Calculated properties

Task: estimate the PBEsol result for La₂Cu₂AlGa₅ in Amm2 (-1.2% uniaxial strain parallel to [001]).
Answer: DOS near E_F (about ±0.2 eV) 0.355 states/eV per atom, strain energy per atom 0.838 meV per atom and uniaxial stress σ (positive in tension) -1.094 GPa

Q: What does r²SCAN give for Li₂SrGeS₃Se in Cm (cell parameters taken from Li₂BaGeS₃Se)?
A: The electron effective mass m* is 0.46 m_e.

Q: What does r2SCAN+rVV10 give for ZrWS₃Se in Pm?
A: The DOS near E_F (about ±0.2 eV) is 0.540 states/eV per atom.

Task: estimate the MACE-MPA-0 (machine-learned potential) result for Ca₃MgC₆ in Pm (remark: doubtful: it relaxed to a cell whose proportions differ from the given one's by over 8%).
Answer: average volume per atom 15.4 Å^3/atom

Task: estimate the PBE result for PrNi₃Ge₂ in P6/mmm.
Answer: average volume per atom 15.8 Å^3/atom

Q: What does BEEF-vdW give for NbAs₂ in C2/m (+1.2% (001) biaxial strain)?
A: The theoretical band-gap energy is 0.00 eV.
In experiments on unstrained NbAs2 (C2/m), the band gap is 0 eV (a metal, no gap).

Task: estimate the WC result for Al₂AgAuO₄ in P6̄m2.
Answer: electron effective mass m* 0.53 m_e

Q: What does r²SCAN give for V₂CrMo₃Mn₆ in I4mm (at 1.5 gigapascals)?
A: The average volume per atom is 12.2 Å^3/atom.